First-principles data

formula & space group & system & functional & result & measured \\
\hline
yttrium zinc silicide (YZnSi) & P63/mmc, No. 194 & - & r2SCAN & hyperbolic bandwidth 0.00 eV; chroma in the L*a*b* color space 8; CIE 1976 lightness (L*) 75; redness (a*) -4; CIELAB yellow-blue coordinate b* 7; plasma energy (minimum over polarisation directions) 3.88 eV & - \\
niobium platinum germanide (NbPtGe) & Pnma, No. 62 & - & r2SCAN & ρ_calc 12.45 g/cm^3; energy above the lowest-energy combination of other phases -9 meV/atom; cohesive energy 5.91 eV/atom; total DOS at the Fermi energy 0.53 per eV per atom & - \\
barium osmium phosphide (BaOs2P2) & I4/mmm, No. 139 & - & r2SCAN & volume 20.2 Å³/atom & - \\
NiAs-type CoSb & P63/mmc & - & PBEsol & volume 16.2 Å³/atom & volume = 17.03 Å³/atom (diffraction) \\
intermetallic BaCa2Au4 & Immm, No. 71 & wavelength: 633, thickness: 10 & PBE & chroma in the L*a*b* color space 10; solar-weighted absorptance of a planar surface 45 %; light transmittance τv of a layer of thickness 10 nm under daylight illumination 41 %; hyperbolic bandwidth 0.00 eV; 633 nm reflectivity contrast between light polarizations 29 points & - \\
cubic SiP2 & - & - & HSE06 & ρ_calc 3.24 g/cm^3 & - \\
cinnabar HgTe & - & - & r2SCAN+D4 & ΔHf -0.16 eV/atom & HgTe (F-43m): formation enthalpy = -7.6 kcal/mol (298 K) \\
silver copper titanium selenide (AgCu3TiSe4) & P-43m, No. 215 & - & r2SCAN+rVV10 & ΔHf -0.55 eV/atom & - \\
Tl2ZrTeO6 & Fm-3m, No. 225 & - & r2SCAN & ΔHf -1.74 eV/atom & - \\
CsTaB6O12 & R-3c & - & r2SCAN+rVV10 & ΔHf -2.71 eV/atom & - \\
thorium gallium boride (ThGa2B2) & I4/mmm, No. 139 & - & r2SCAN & ΔHf -0.04 eV/atom & - \\
BiI2Br & C2/m, No. 12 & - & HSE06 & calculated Eg 2.41 eV & - \\
zinc indium gallium selenide (ZnInGaSe4) & I-4, No. 82 & - & r2SCAN & ε_elec from r2SCAN 6.82 & - \\
lithium beryllium tin fluoride (LiBeSnF7) & P21/c, No. 14 & - & HSE06, on the structure from r2SCAN+rVV10 & electronic contribution to the relative permittivity at the HSE06 level 1.70 & - \\
hafnium indium carbide (Hf3InC2) & P63/mmc, No. 194 & - & r2SCAN+rVV10 & volume 15.8 Å³/atom & - \\
magnesium zinc oxide (Mg2ZnO3) & I4/mmm, No. 139 & - & r2SCAN & conduction-band effective mass 0.33 m_0 & - \\
strontium mercury fluoride (Sr2HgF6) & Immm, No. 71 & - & r2SCAN & net spin moment 0.00 μB/atom & - \\
WO2Cl2 & Pmc21 & - & r2SCAN+D4 & ΔHf -1.80 eV/atom & WO2Cl2 (phase not stated): formation enthalpy = -780 kJ/mol, or -1.62 eV/atom (298 K) \\
AgSCN & C2/c, No. 15 & - & r2SCAN, of the electrons alone, at long wavelengths & refractive index 2.100; optical anisotropy Δn 0.385 & - \\
Ga8P6Se2S & C2221, No. 20 & - & r2SCAN & ε_elec from r2SCAN 8.34 & - \\
MgSnSeBr2 & Cmcm, No. 63 & - & an independent-particle absorption spectrum (r2SCAN+rVV10, shifted to HSE06's gap) & Δn(589 nm) 0.108; 589 nm refractive index 2.45; calculated absorption onset relative to the band gap 0.08 eV & - \\
TlIO3 & R3m & - & r2SCAN & ρ_calc 6.79 g/cm^3; energy above the lowest-energy combination of other phases -8 meV/atom; cohesive energy 2.93 eV/atom & density = 6.8 g/cm³ (trigonal) \\
MgPd6BBi & P4/nmm, No. 129 & - & r2SCAN & ρ_calc 10.51 g/cm^3; cohesive energy 4.27 eV/atom; total DOS at the Fermi energy 0.569 per eV per atom & - \\
lanthanum cadmium sulfide (La2CdS4) & I-42d, No. 122 & - & r2SCAN+rVV10 & volume 23.2 Å³/atom & - \\